Q: What does SevenNet-0 (machine-learned potential) give for Lu2Mg (P63/mmc, hexagonal)?
A: The mean atomic volume is 27.5 Å³/atom.

Q: What does PET-OMat-S (machine-learned potential) give for Al4BAs3Sb2 (R3m, rhombohedral) (P = 1 GPa)?
A: The mean atomic volume is 23.9 Å³/atom.

Experiment gives GaSe (P63/mmc) a volume of 24.13 Å³/atom (diffraction).
Q: What does r2SCAN+D3(BJ) give for gamma′-gallium selenide?
A: The mean atomic volume is 24.6 Å³/atom.

Task: estimate the GFN1-xTB (tight binding) result for InGa4PAs4 (R3m, rhombohedral) (P = 2 GPa).
Answer: mean atomic volume 23.2 Å³/atom

Task: estimate the r2SCAN+rVV10 result for ScInAl2N4 (P-4m2, tetragonal) (P = 10 GPa).
Answer: mean atomic volume 11.9 Å³/atom

As measured, AgTlSe2 (P-31m) has a volume of 28.01 Å³/atom (diffraction).
Task: estimate the WC result for AgTlSe2 (R-3m, rhombohedral).
Answer: mean atomic volume 22.6 Å³/atom

Q: What does r2SCAN+SOC give for YPdAl2 (Cmcm, orthorhombic)?
A: The mean atomic volume is 19.0 Å³/atom.

Task: estimate the r2SCAN result for Rb4HCl3 (Cmmm) (at 2 GPa).
Answer: mean atomic volume 31.1 Å³/atom

Q: What does LDA give for Ga4SnSb2Te (I-42m, tetragonal)?
A: The mean atomic volume is 28.2 Å³/atom.

Q: What does PET-OMat-S (machine-learned potential) give for SiGe (P-6m2, hexagonal)?
A: The mean atomic volume is 22.0 Å³/atom.

Task: estimate the PET-OMat-S (machine-learned potential) result for NaAg2BiBr3Cl3 (P1, triclinic).
Answer: mean atomic volume 29.7 Å³/atom

Task: estimate the LDA result for zinc-blende BeSe (F-43m).
Answer: mean atomic volume 16.5 Å³/atom

Task: estimate the r2SCAN-L result for Cd4S3Se (I4/mmm, tetragonal) (+2% [100] uniaxial strain).
Answer: mean atomic volume 21.3 Å³/atom

Q: What does SevenNet-l3i5 (machine-learned potential) give for Nowotny–Juza lithium zinc arsenide (+1% [110] uniaxial strain)?
A: The mean atomic volume is 17.9 Å³/atom.

As measured, MnP4 (P-1) has a volume of 14.61 Å³/atom (diffraction).
Q: What does BLYP+U give for 2-manganese tetraphosphide?
A: The mean atomic volume is 16.3 Å³/atom.

Task: estimate the WC result for Ag2YGaSe4 (I-4).
Answer: mean atomic volume 26.8 Å³/atom